HSE06 run on AlF5Mn [Immm, #71], +1.6% isotropic strain within the (100) plane finished: lowest Γ-point phonon frequency excluding acoustic modes (imaginary reported as negative) = 81.96 cm-1
WC run on PtRu2 [I4/mmm, #139] finished: DOS near EF (about ±0.2 eV) = 0.893 states/eV per atom, average Fermi velocity = 5.374 10⁵ m/s
r2SCAN run on OY4 [Pm-3m, #221] finished: formation energy per atom = -1.16 eV per atom
PBEsol run on MoTi4 [I4/m, #87] finished: DOS near EF (about ±0.2 eV) = 1.550 states/eV per atom, ħω_p (directional average) = 4.376 eV, intraband plasma frequency ωp (E ∥ ab) = 3.966 eV, Drude ħω_p (c-axis component) = 5.096 eV, ⟨ρλ⟩ (orientational average) = 7.387 10⁻¹⁶ Ω m², ρλ figure of merit for basal-plane transport = 9.495 10⁻¹⁶ Ω m²
PBEsol run on Ga2PdPtZr2 [P-6m2, #187] finished: volume per atom = 16.7 Å³ per atom
PET-OMat-S (machine-learned potential) run on In3Rh2 [P-3m1, #164], under 8 GPa finished: lowest Γ-point phonon frequency excluding acoustic modes (imaginary reported as negative) = 110.5 cm-1
MACE-MPA-0 (machine-learned potential) run on AgAu3Pd6Sn2 [Cm, #8] finished: formation energy per atom = -0.31 eV per atom
r2SCAN run on MgTe [F-43m] finished: directionally averaged lattice thermal conductivity κL at room temperature = 19.15 W/(m·K), average lattice thermal conductivity of the isotopically pure crystal at room temperature = 20.34 W/(m·K)
optB88-vdW run on K2OSe5Sn2 [P1, #1] (remark: doubtful: it includes the strain energy of another functional's geometry) finished: formation energy per atom = -0.77 eV per atom
optB86b-vdW run on AgAu4In [C2/m, #12] (remark: doubtful: it includes the strain energy of another functional's geometry) finished: formation energy per atom = -0.10 eV per atom
r²SCAN+rVV10 run on Nb2S2Se4Ta [P3m1, #156], at the lattice parameters of TaPt2S2Se4 finished: average nearest-neighbor distance = 2.563 Å, mean bond length between the Nb site and its 6 nearest neighbours = 2.587 Å
r2SCAN run on HfO2 [Pmn2_1, #31], shear strain of +1.12% between the [100] and [010] directions finished: lowest Γ-point phonon frequency excluding acoustic modes (imaginary reported as negative) = 116.8 cm-1, average ε∞ = 4.690, long-wavelength refractive index n∞ averaged over polarisation directions = 2.166; vs expt.: unstrained HfO2 (phase not stated): electronic permittivity 4 (from refractive index squared), refractive index 1.95 (infrared)
HISS run on Mg2P4PbSi [I-4, #82], at the lattice parameters of Mg2PbSiAs4 finished: theoretical band-gap energy = 1.87 eV
LDA+U run on F6Li8S [R-3, #148] finished: average electron effective mass = 0.65 m_0
r²SCAN+D4 run on H5KMgNa2 [Immm, #71] finished: lowest Γ-point phonon frequency excluding acoustic modes (imaginary reported as negative) = 111.8 cm-1, average ε∞ = 2.961, long-wavelength refractive index n∞ averaged over polarisation directions = 1.721
HISS run on Al2Ti5 [C2/m, #12], under 12 GPa (remark: doubtful: the average over energy may be far from the value at the Fermi level itself, and can even change the other way) finished: DOS near EF (about ±0.2 eV) = 0.509 states/eV per atom
r2SCAN run on As4Ga3In3P2 [P3m1, #156] finished: volume per atom = 24.7 Å³ per atom
LDA run on GeO2SiSr6 [Imm2, #44], under 2 GPa finished: lowest Γ-point phonon frequency excluding acoustic modes (imaginary reported as negative) = 12.25 cm-1
r2SCAN run on Ir3NbW2 [P4/mmm, #123] (remark: doubtful) finished: Drude ħω_p (c-axis component) = 5.853 eV, ρλ product along [001] = 12.19 10⁻¹⁶ Ω m²
r2SCAN run on AlBaGa2Zn [I-4m2, #119] finished: unit-cell parameter a = 4.448 Å, length of lattice vector c = 11.17 Å, crystallographic density Dx = 5.547 g/cm³, average nearest-neighbor distance = 2.809 Å
SCAN+rVV10 run on Fr2I6KSc [Fm-3m, #225] finished: volume per atom = 46.6 Å³ per atom
EAM (force field) run on Pt3Ni2Au [P4/mmm], at 2.5 GPa finished: lowest Γ-point phonon frequency excluding acoustic modes (imaginary reported as negative) = 54.56 cm-1
r2SCAN run on MgO [Fm-3m] finished: volume per atom = 9.3 Å³ per atom; vs expt.: volume 9.35 Å³/atom (300 K, diffraction)
TPSS run on Bi2Cs2K2Zn [R-3m, #166] (remark: doubtful: it includes the strain energy of another functional's geometry) finished: formation energy per atom = -0.35 eV per atom
r²SCAN+rVV10 run on Hf3TiP4 [P3m1] finished: formation energy per atom = -1.42 eV per atom
r2SCAN run on GeRb2SeTe [P2_1/m, #11] finished: bulk modulus = 11 GPa
PBEsol run on Al5AsPSb3 [Imm2, #44], under 2 GPa finished: theoretical band-gap energy = 0.83 eV
PET-OMat-S (machine-learned potential) run on gamma'-CMo finished: volume per atom = 10.4 Å³ per atom
r²SCAN+rVV10 run on MgAu6In [P-6m2] finished: theoretical band-gap energy = 0.00 eV
PET-OMat-S (machine-learned potential) run on AlCoPtZr [F-43m, #216] (remark: not the ground state) finished: formation energy per atom = -0.74 eV per atom
PBEsol+DMFT run on full-Heusler Co2ScSn, under 5 GPa finished: maximum long-time d-shell magnetic moment in the paramagnetic phase = 0.462 μ_B, largest instantaneous d-shell moment m_inst = 1.419 μ_B, quasiparticle mass renormalisation = 1.977
LDA run on BrClILi3 [Cc, #9] finished: formation energy per atom = -1.75 eV per atom